Calculated properties

AlB4N5 in R3m, at 15 GPa; r2SCAN meta-GGA; lattice constant a 2.632 Å; lattice constant c 32.45 Å; density 3.588 g/cm³; mean distance to the nearest neighbour 1.551 Å; shortest distance from B to its first shell of neighbours 1.510 Å; longest distance from B to its first shell of neighbours 1.607 Å
SnSi4C5 in Imm2; r2SCAN meta-GGA; lattice constant a 3.166 Å; lattice constant b 15.91 Å; lattice constant c 4.490 Å; density 4.274 g/cm³; mean distance to the nearest neighbour 1.904 Å
Pd-Ni-Zn-Cd compound Pd<sub>2</sub>Ni<sub>4</sub>ZnCd<sub>5</sub> in I4/mmm, at 3 GPa; r2SCAN meta-GGA; lattice constant a 4.166 Å; lattice constant c 20.19 Å; density 10.19 g/cm³; mean distance to the nearest neighbour 2.638 Å; shortest distance from Cd to its first shell of neighbours 2.555 Å; longest distance from Cd to its first shell of neighbours 3.181 Å
Hf-Ti-Al compound HfTi<sub>2</sub>Al<sub>4</sub> in I4/mmm; r2SCAN meta-GGA; lattice constant a 6.660 Å; lattice constant c 5.345 Å; density 5.353 g/cm³; mean distance to the nearest neighbour 2.661 Å
Li3As in Fm-3m; GGA-PBEsol; lattice constant a 6.079 Å; density 2.831 g/cm³; mean distance to the nearest neighbour 2.632 Å; mean distance from As to its 8 nearest neighbours 2.632 Å; vs measured: a = 6.214 Å (powder X-ray diffraction); Li3As (hexagonal, P63/mmc): density 2.42 g/cm³ (calculated from crystal structure)
Ba2PbSnSe3S in Pm; GGA-PBEsol; lattice constant a 7.647 Å; lattice constant b 4.409 Å; lattice constant c 7.725 Å; density 5.886 g/cm³; mean distance to the nearest neighbour 2.999 Å; β of the conventional cell 109.6 °
Hg5SSeTe3 in R3m; r2SCAN meta-GGA; lattice constant a 4.507 Å; lattice constant c 55.19 Å; density 7.680 g/cm³; mean distance to the nearest neighbour 2.710 Å; shortest distance from S to its first shell of neighbours 2.555 Å; longest distance from S to its first shell of neighbours 2.688 Å
SiBr<sub>3</sub> in R-3, at 1 GPa; HSE06+D3; lattice constant a 6.498 Å; lattice constant c 21.08 Å; density 3.462 g/cm³; mean distance to the nearest neighbour 2.193 Å; shortest distance from Br to its first shell of neighbours 2.193 Å; longest distance from Br to its first shell of neighbours 2.193 Å
Cu<sub>2</sub>HgGeSSe<sub>3</sub> in Cm; r2SCAN meta-GGA; lattice constant a 8.076 Å; lattice constant b 8.104 Å; lattice constant c 6.766 Å; density 6.218 g/cm³; mean distance to the nearest neighbour 2.362 Å; β of the conventional cell 126.2 °
calcium indium gallium oxide Ca<sub>6</sub>InGaO<sub>2</sub> in Fm-3m, at 1 GPa; r2SCAN meta-GGA; lattice constant a 9.575 Å; density 3.458 g/cm³; mean distance to the nearest neighbour 2.592 Å; shortest distance from Ca to its first shell of neighbours 2.394 Å; longest distance from Ca to its first shell of neighbours 2.394 Å; change in volume -1.732 %
barium iron bismuth oxide Ba<sub>3</sub>FeBi<sub>2</sub>O<sub>9</sub> in P-3m1, at 1.5 GPa; r2SCAN meta-GGA; lattice constant a 5.921 Å; lattice constant c 7.279 Å; density 7.737 g/cm³; mean distance to the nearest neighbour 2.240 Å; shortest distance from Fe to its first shell of neighbours 2.007 Å; longest distance from Fe to its first shell of neighbours 2.007 Å
Pt-Au compound PtAu<sub>2</sub> in C2/m, -1.2% uniaxial strain along [100]; r2SCAN meta-GGA; lattice constant a 8.961 Å; lattice constant b 4.079 Å; lattice constant c 5.746 Å; density 19.53 g/cm³; mean distance to the nearest neighbour 2.839 Å; shortest distance from Au to its first shell of neighbours 2.826 Å
Fr<sub>2</sub>AsCl<sub>5</sub> in I4mm; r2SCAN meta-GGA; lattice constant a 7.858 Å; lattice constant c 9.566 Å; density 3.925 g/cm³; mean distance to the nearest neighbour 2.725 Å; shortest distance from Cl to its first shell of neighbours 2.211 Å; longest distance from Cl to its first shell of neighbours 2.506 Å
francium lutetium sulfide FrLuS<sub>2</sub> in P6<sub>3</sub>/mmc; r2SCAN meta-GGA; lattice constant a 4.019 Å; lattice constant c 16.35 Å; density 6.713 g/cm³; mean distance to the nearest neighbour 2.925 Å
potassium sodium antimonide KNa<sub>2</sub>Sb in Fm-3m; GGA-PBEsol; lattice constant a 7.686 Å; density 3.025 g/cm³; mean distance to the nearest neighbour 3.328 Å; shortest distance from Na to its first shell of neighbours 3.328 Å; longest distance from Na to its first shell of neighbours 3.328 Å; vs measured: a = 7.727 Å (X-ray diffraction)
Sr<sub>2</sub>OI<sub>2</sub> in Ibam; r2SCAN meta-GGA; lattice constant a 7.549 Å; lattice constant b 13.09 Å; lattice constant c 6.510 Å; density 4.595 g/cm³; mean distance to the nearest neighbour 2.793 Å; mean distance from I to its 10 nearest neighbours 3.706 Å; vs measured: a = 7.452, b = 12.983, c = 6.492 Å (re-indexing of a published X-ray powder pattern, on the paper's own axes)
HInO<sub>2</sub> in R3m; HSE06 hybrid DFT; lattice constant a 3.322 Å; lattice constant c 13.99 Å; density 5.511 g/cm³; mean distance to the nearest neighbour 1.431 Å; vs measured: HInO2 (Pmn21): density 6.25 g/cm³ (X-ray density)
ordered Mg<sub>0.5</sub>Zn<sub>0.5</sub>Se in P3m1, -2% uniaxial strain along [0001]; r2SCAN meta-GGA; lattice constant a 4.124 Å; lattice constant c 6.588 Å; density 4.238 g/cm³; mean distance to the nearest neighbour 2.477 Å; shortest distance from Zn to its first shell of neighbours 2.444 Å; longest distance from Zn to its first shell of neighbours 2.494 Å
LaSAt in C2/m; r²SCAN+D3(BJ); lattice constant a 8.201 Å; lattice constant b 4.734 Å; lattice constant c 11.61 Å; density 5.777 g/cm³; mean distance to the nearest neighbour 3.045 Å; mean distance from S to its 4 nearest neighbours 2.847 Å
GaAlP2 in I-42d; r2SCAN meta-GGA; lattice constant a 5.466 Å; lattice constant c 10.94 Å; density 3.226 g/cm³; mean distance to the nearest neighbour 2.366 Å
Rb<sub>2</sub>CuAgZn<sub>2</sub>Se<sub>4</sub> in C2/m, -0.8% uniaxial strain along [100]; r2SCAN meta-GGA; lattice constant a 13.84 Å; lattice constant b 6.065 Å; lattice constant c 6.388 Å; density 4.886 g/cm³; mean distance to the nearest neighbour 2.633 Å; shortest distance from Rb to its first shell of neighbours 3.545 Å
NaCN in Cc; GGA-PBEsol (remark: doubtful); lattice constant a 6.412 Å; lattice constant c 8.315 Å; β of the conventional cell 106.6 °
potassium gallium silicide KGaSi in P-6m2; r2SCAN meta-GGA; lattice constant a 4.147 Å; lattice constant c 5.444 Å; density 2.804 g/cm³; mean distance to the nearest neighbour 2.805 Å
Ba<sub>3</sub>SeO<sub>6</sub> in R-3; HSE06 hybrid DFT; lattice constant a 6.117 Å; lattice constant c 14.53 Å; density 6.212 g/cm³; mean distance to the nearest neighbour 2.072 Å; mean distance from Ba to its 6 nearest neighbours 2.745 Å